Computed values

We ran vdW-DF-cx on Ag3AuBr4 (P-42m, No. 111) and found that its atomic volume is 25.2 Å³ per atom.

We ran r2SCAN+U on Mg2CoMo2O5 (C2/m, No. 12) and found that its atomic volume is 10.2 Å³ per atom.

We ran PBE on CsRbAu2Cd (Imm2, No. 44) and found that its atomic volume is 34.0 Å³ per atom.

When BaIn2Te4 (I422) is calculated with HSE06, the atomic volume is 38.4 Å³ per atom.

When TeSe (P2) is calculated with optB86b-vdW, the atomic volume is 29.5 Å³ per atom.

We ran r2SCAN on double perovskite Na2LiAlH6 and found that its atomic volume is 9.7 Å³ per atom.

When rock-salt YbTe is calculated with r2SCAN+rVV10, the atomic volume is 30.2 Å³ per atom. Experimentally, it has a volume of 32.31 Å³/atom (diffraction).

When CsAsS2 (C2/m, No. 12) is calculated with HSE06, the atomic volume is 34.6 Å³ per atom.

We ran PBEsol on LaB2 (P6/mmm, No. 191) and found that its atomic volume is 13.3 Å³ per atom.

We ran r2SCAN on B2TeO6 (P21/c) and found that its atomic volume is 9.6 Å³ per atom.

We ran r2SCAN on MnSn2F6 (Ccc2, No. 37) and found that its atomic volume is 15.3 Å³ per atom.

We ran r2SCAN on KCoO2 (P63/mmc) and found that its atomic volume is 11.0 Å³ per atom. Measurements on KCoO2 (P4/nmm) find a volume of 14.36 Å³/atom (diffraction).

We ran r2SCAN on Rb2LiCuI4 (I-42m, No. 121) and found that its atomic volume is 35.6 Å³ per atom.

We ran r2SCAN on NaSc4P4 (I4/mmm, No. 139) and found that its atomic volume is 21.2 Å³ per atom.

We ran r2SCAN+rVV10 on K2MnTe2 (Ibam, No. 72) and found that its atomic volume is 35.5 Å³ per atom. In experiments on it, the volume is 36.25 Å³/atom (diffraction).

We ran r2SCAN on PdPtSe2 (Pmmm) and found that its atomic volume is 21.8 Å³ per atom.

When CaGaBr3 (R-3) is calculated with vdW-DF3-opt2, the atomic volume is 33.0 Å³ per atom.

When Li2IrTl (F-43m, No. 216) is calculated with r2SCAN, the atomic volume is 15.9 Å³ per atom.

We ran r2SCAN on KCa7 (Fm-3m, No. 225) and found that its atomic volume is 45.4 Å³ per atom.

We ran PBE on MgPt3H (Pm-3m, No. 221) and found that its atomic volume is 13.1 Å³ per atom.

When CaPtGe (P-6m2, No. 187) is calculated with PBEsol, the atomic volume is 20.3 Å³ per atom. As measured, CaPtGe (Pnma) has a volume of 19.59 Å³/atom (diffraction).

We ran PBEsol on PtCuBe2 (P4/mmm, No. 123) and found that its atomic volume is 10.5 Å³ per atom.

We ran r2SCAN+rVV10 on Li3NbS4 (P-43m, No. 215) and found that its atomic volume is 26.9 Å³ per atom.

We ran r2SCAN+rVV10 on LiSbTe2 (R-3m, No. 166) and found that its atomic volume is 28.2 Å³ per atom.

When Li2NiAl (F-43m, No. 216) is calculated with PBEsol, the atomic volume is 12.6 Å³ per atom.

We ran r2SCAN on HfIr2Zn (Fm-3m, No. 225) and found that its atomic volume is 15.4 Å³ per atom.

We ran r2SCAN+rVV10 on Th3N4 (R-3m, No. 166) and found that its atomic volume is 16.8 Å³ per atom. Experiment gives Th3N4 (R-3m) a volume of 16.96 Å³/atom (diffraction).

We ran r2SCAN on YbAu2 (I4/mmm, No. 139) and found that its atomic volume is 20.8 Å³ per atom. In experiments on it, the volume is 19.53 Å³/atom (diffraction).

We ran r2SCAN on Hf2GeSiO8 (I-4m2) and found that its atomic volume is 11.2 Å³ per atom.

We ran r2SCAN on SrCa(TeO3)2 (P21/c) and found that its atomic volume is 16.2 Å³ per atom.

When LaPO4 (I41/amd, No. 141) is calculated with r2SCAN, the atomic volume is 13.8 Å³ per atom. When LaPO4 (P21/c) is measured, the volume is 12.66 Å³/atom (diffraction).

We ran r2SCAN on LiZn2BO4 (Pc, No. 7) and found that its atomic volume is 9.3 Å³ per atom.